Simulation summary

* MgTe (Fm-3m): DD-r²SCANH with spin-orbit coupling calculated Eg 1.27 eV; vs experiment: MgTe (F-43m): band gap 3.6 eV
* ScNb2Os4Al (P4/mmm, No. 123), (112) slab: r2SCAN E_surf 2.88 J m⁻²
* Na3BiO4 (P2/c, No. 13), (011) slab: r2SCAN E_surf 0.68 J m⁻²
* Rb2ScAl9C2Se12 (P-4m2, No. 115): r2SCAN mass per unit volume 4.04 g/cm3, formation energy ΔEcp relative to the most competing phases 2 meV atom⁻¹, cohesive energy of the solid 4.28 eV per atom